| formula | space group | case | functional | remark | result | experiment |
|---|---|---|---|---|---|---|
| PtPd<sub>2</sub>Ni<sub>6</sub> | C2/m | on the lattice of PtPd2Cu6 | HSE06 | - | computed E<sub>gap</sub> 0.0 eV | - |
| A15 V<sub>3</sub>Au | - | -0.75% biaxial strain in the (111) plane | HSE06 | - | DOS within ~0.2 eV of E<sub>F</sub> 0.594 states/eV per atom | - |
| B<sub>2</sub>Al<sub>4</sub>As<sub>5</sub>P | P3m1 | - | evGW0@r2SCAN | - | computed E<sub>gap</sub> 1.3 eV | - |
| Co<sub>2</sub>PdGeSi<sub>2</sub> | P4/mmm | - | PBEsol | - | net magnetization 0.2 μB/atom | - |
| BaRh<sub>3</sub>Cu<sub>2</sub> | P6/mmm | - | TM | - | formation energy per atom 0.0 eV/atom | - |
| uranium nitride chloride (UNCl) | P4/nmm | - | MACE-MPA-0 (machine-learned potential) | - | cell volume per atom 18 Å³/atom | volume = 17.97 Å³/atom (diffraction) |
| PbZrF6 | Cmme | - | mBJ | doubtful | reciprocal of the direction-averaged inverse hole effective mass 1.054 m_0 | - |
| CsCrTe<sub>2</sub> | R3m | - | PBEsol | - | elastic constant C<sub>33</sub> 68.49 GPa; elastic constant C<sub>44</sub> 21.60 GPa; maximum local spin moment 3.077 μ_B; magnetocrystalline anisotropy per atom (positive favours an easy axis over an easy plane) 0.063 meV/atom; MAE per unit volume (positive for easy-axis anisotropy) 0.326 MJ/m³; orbital magnetic moment μ<sub>L</sub> of the most magnetic species 0.036 μ_B | - |
| Ta<sub>2</sub>VRu<sub>3</sub> | P6<sub>3</sub>/mmc | - | MS-PBEl | - | DOS within ~0.4 eV of E<sub>F</sub> 1.028 states/eV per atom | - |
| La<sub>3</sub>Ag<sub>3</sub>Sb<sub>4</sub> | I-43d | - | LMBJ | - | computed E<sub>g</sub>^dir 0.694 eV | - |
| HfZr3Ti4Ge4 | Amm2 | -3.6% biaxial strain in the (010) plane | PBEsol | - | DOS within ~0.4 eV of E<sub>F</sub> 0.865 states/eV per atom; strain energy 49.37 meV/atom; average in-plane stress (tensile positive) -13.31 GPa | - |
| WMo<sub>3</sub>S<sub>4</sub>Te<sub>4</sub> | P-6m2 | - | LDA | doubtful: it includes the strain energy of another functional's geometry | formation energy per atom -0.6 eV/atom | - |
| Au<sub>2</sub>ZnSiSeTe<sub>3</sub> | P1 | - | vdW-DF-cx | doubtful: it includes the strain energy of another functional's geometry | formation energy per atom 0.1 eV/atom | - |
| Hf<sub>2</sub>Ge | I4/mcm | - | PBEsol | - | DOS within ~0.2 eV of E<sub>F</sub> 0.407 states/eV per atom | - |
| TaNbSi2 | R-3m | - | r2SCAN | - | cell volume per atom 17 Å³/atom | - |
| Fe<sub>2</sub>OTeCl<sub>2</sub> | Pmmn | at 1 GPa | r2SCAN+rVV10 | - | unit-cell edge length a 3.355 Å; unit cell dimension b 4.805 Å; c-axis lattice parameter 14.03 Å; ρ 4.792 g/cc; mean NN distance 2.295 Å; average distance from the Fe site to its 2 nearest neighbors 2.091 Å | - |
| In<sub>5</sub>GaSb<sub>5</sub>As | P3m1 | +1.5% biaxial strain in the (0001) plane | PBEsol | - | strain energy 3.971 meV/atom; average in-plane stress (tensile positive) 1.267 GPa | - |
| Ag<sub>4</sub>CoAl<sub>5</sub> | P4/mmm | - | r2SCAN | - | formation energy per atom -0.1 eV/atom | - |
| Co<sub>3</sub>Al<sub>4</sub> | I4/mmm | -0.75% biaxial strain in the (001) plane | PBEsol | - | unit-cell edge length a 2.969 Å; c-axis lattice parameter 19.47 Å; ρ 5.510 g/cc; mean NN distance 2.411 Å; min. Co–1NN distance 2.362 Å; maximum first-shell Co–neighbour separation r<sub>max</sub> 2.969 Å | - |
| C<sub>14</sub>H<sub>16</sub>As<sub>2</sub>S<sub>6</sub> | P-1 | at 4 GPa | rVV10 | - | computed E<sub>gap</sub> 0.5 eV | - |
| C<sub>28</sub>H<sub>16</sub>N<sub>2</sub> | C2/c | at 6 GPa | HSE06+D3 | - | computed E<sub>gap</sub> 1.9 eV | - |
| α-tin selenide | Pnma | +2.25% shear strain between [010] and [001] | OFR2 | - | reciprocal of the direction-averaged inverse hole effective mass 0.317 m_0 | unstrained SnSe (orthorhombic, distorted NaCl, Pnma): hole mass = 0.15 m_e |
| Co<sub>4</sub>Cu | I4/m | on the lattice of Ir4Cu | PBEsol | - | DOS within ~0.2 eV of E<sub>F</sub> 1.185 states/eV per atom; electron spin polarization in an energy window around E<sub>F</sub> -72.08 %; maximum local spin moment 1.854 μ_B | - |
| Nb8Mo6FeNi | Fmmm | at 12 GPa | r2SCAN | - | DOS within ~0.4 eV of E<sub>F</sub> 0.709 states/eV per atom | - |